First-principles data

* Zr2InN [R3m, #160]: AM05 calculated electronic band gap 0.00 eV
* Ga3AlN3As [P3m1, #156]: DFT-r2SCAN density 5.362 g/cc, average nearest-neighbor distance 1.987 Å, lattice parameter a 3.351 Å, c-axis lattice parameter 11.24 Å, mean distance d_avg of the 4 nearest atoms from the As site 2.341 Å
* SNF [P-421c, #114], P = 2 GPa: r²SCAN+D3(BJ) (V − V_0)/V_0 -8.854 %
* Ca4YScS6 [C2/m, #12]: DFT-PBEsol density of states within about 0.4 eV of the Fermi energy 0.316 states/eV per atom, Hill-averaged shear modulus G_H 50.60 GPa, VRH Young's modulus 123.8 GPa, Poisson's ratio (Voigt–Reuss–Hill average) 0.223, polycrystalline P-wave velocity 6.614 km/s, shear sound speed (polycrystalline) 3.950 km/s
* YbNi4Au [F-43m, #216]: DFT-HSE06 (remark: doubtful) heat of formation -0.14 eV atom⁻¹
* 3C-AlN, under uniaxial strain of +4.5% in the [001] direction: PBEsol+D3(BJ) atomic volume 10.5 Å^3/atom [experimental value: unstrained AlN (P63mc): volume = 10.43 Å³/atom (diffraction)]
* Mn4Fe2AlPb [I4/mmm, #139]: mBEEF magnetic moment per atom 2.27 μB/atom
* Cd3In3P3Se2S [Cm], at 1.5 GPa: DFT-HSE06 lattice parameter a 7.234 Å, b lattice parameter 12.53 Å, c-axis lattice parameter 7.304 Å, density 5.125 g/cc, average nearest-neighbor distance 2.544 Å, minimum first-shell coordination distance d_min of Cd 2.526 Å
* Ca2AuN [R3m, #160]: LAK (remark: doubtful: it includes the strain energy of another functional's geometry) heat of formation -0.94 eV atom⁻¹
* CNH6F [R3m, #160], (0001) plane strained biaxially by +1.5%, remaining dimensions unchanged: HSE06+D3 calculated electronic band gap 7.94 eV
* ordered Hf0.5Zr0.5O2 [P-421m, #113]: DFT-PBEsol calculated electronic band gap 3.77 eV
* CdS [P42/mnm, #136], -3.6% strain along [110], no Poisson relaxation: WC calculated electronic band gap 1.11 eV [experimental value: unstrained CdS (hexagonal): band gap = 2.5 eV (direct, bulk)]
* MgHfZn2 [Fm-3m, #225]: BEEF-vdW minimum optical phonon frequency ω_min at the Γ point (imaginary modes negative) 135.4 cm-1
* AgSn [Cmcm]: DFT-HSE06 atomic volume 22.2 Å^3/atom
* CuAu-ordered CuInS2 [P-4m2]: DFT-HSE06 calculated electronic band gap 1.25 eV [experimental value: CuInS2 (tetragonal, I-42d): band gap = 1.5 eV (direct)]
* CuAu-I-type MnPd, under uniaxial strain of -2.25% in the [110] direction: PET-OMat-S (machine-learned potential) (remark: doubtful: it relaxed to a cell whose proportions differ from the given one's by over 8%) atomic volume 15.2 Å^3/atom [experimental value: unstrained MnPd (P4/mmm): volume = 14.84 Å³/atom (diffraction)]
* MgPt3Ag2 [P-3m1, #164]: PET-OMat-S (machine-learned potential) heat of formation -0.22 eV atom⁻¹
* La2AlInO6 [R-3, #148]: DFT-HSE06 (remark: doubtful: it includes the strain energy of another functional's geometry) energy relative to the composition-weighted average of LaAlO3 and LaInO3 in their R-3c forms 26.35 meV atom⁻¹
* ordered Al2Se1.5S1.5 [Cm, #8]: HSE06+D3(BJ) (remark: doubtful) average electron effective mass 0.39 m₀
* Cd3Hg2Se2Te3 [R3m, #160]: MACE-MPA-0+D3(BJ) (machine-learned potential) incompressibility 41 GPa
* BiGaO2S [P4mm, #99]: DFT (LDA) (remark: without LO-TO splitting) top zone-centre optical mode 525 cm-1
* β1-Cu3Al [Fm-3m, #225], +2% (111) biaxial strain: PET-OMat-S (machine-learned potential) strain energy per atom 8.977 meV atom⁻¹, mean biaxial stress (tension positive) 5.583 GPa
* NaAg3Cl3Br [P4/mmm, #123]: r²SCAN-L average electron effective mass 0.29 m₀
* Pt4Cu3 [R3, #146]: DFT (LDA) (remark: doubtful: it includes the strain energy of another functional's geometry) heat of formation -0.07 eV atom⁻¹